Calculated properties

compound, symmetry, case, experiment, theory, remark, average volume per atom [Å³ per atom]
BeHg₃Te₃S, "R3m, no. 160", -, -, PET-OMAD-S (machine-learned potential), -, 28.5
CdSn₄Se₅, "I4/m, no. 87", (001)-plane biaxial strain: +1.5%, -, rMS-RPBEl, "doubtful: the cells may differ in a second way, such as a distortion that only some of them made, so their differences needn't come from the stated change", 27.6
C₆H₁₂N₂PdS₄, "P-1, no. 2", (100)-plane biaxial strain: -2%, -, r²SCAN+rVV10, -, 10.7
RbMg₄Bi₃, "P4/mmm, no. 123", -, -, DFT (PBEsol), -, 31.9
Zn7HgSe7Te, P3m1, -, -, DFT (r2SCAN), -, 24.3
PS₃F, "Pc, no. 7", -, -, rev-vdW-DF2, -, 22.6
MnFe₅Pd₂, "Pmmm, no. 47", -, -, SevenNet-0 (machine-learned potential), doubtful: it relaxed to a cell whose proportions differ from the given one's by over 8%, 12.9
Zn7S5SeTe, R3m, +1.5% uniaxial strain along [0001], -, PET-MAD-S 1.6 (machine-learned potential), -, 21.4
V₇Rh, "I4/mmm, no. 139", -, -, DFT (PBEsol), -, 12.9
Pt₆Ag₂Zn, "Fmmm, no. 69", -, -, PET-OMAD-S (machine-learned potential), -, 15.1
CdZn₃S₃Se, "Cm, no. 8", -, -, DFT (r2SCAN), -, 21.6
FePtNi14, Amm2, -, -, EAM (force field), -, 11.1
Mn₃Ge, "Pm-3m, no. 221", -1.5% [001] uniaxial strain, -, WC, -, 11.7
Mg₃TiRh₄, "P4/mmm, no. 123", -, -, PET-OMAD-S (machine-learned potential), -, 14.4
TaIr₂, "Cmmm, no. 65", -4.5% [100] uniaxial strain, -, DFT (r2SCAN), -, 15.1
ZrPtSi₃, "P2/m, no. 10", -, -, PET-OMat-S (machine-learned potential), -, 16.8
V₅RhAl₂, "P-4m2, no. 115", -, -, DFT (PBEsol), -, 13.3
Sc₂Fe₂CoAl, "C2/m, no. 12", (100)-plane biaxial strain: -1%, -, DFT (PBEsol), -, 14.0
La2Mo2C3, C2/m, -1.5% biaxial strain in the (100) plane, -, DFT (r2SCAN), -, 16.3
Ge₂N₂O, "Cmc2₁, no. 36", +2% [010] uniaxial strain, unstrained Ge2N2O (Cmc21): volume 13.68 Å³/atom (diffraction), DFT (LDA), -, 13.5
CrCu₃, "Pm-3m, no. 221", -, -, LAK, not the ground state, 13.2
Au4In, Imma, -, -, r²SCAN+rVV10, -, 18.2
CuGe₂Sb₃, "Cc, no. 9", under 1 GPa pressure, -, PET-OMAD-S (machine-learned potential), -, 26.8
CsRbCa₂Bi₂, "P4mm, no. 99", -, -, hybrid DFT (HSE06), -, 44.7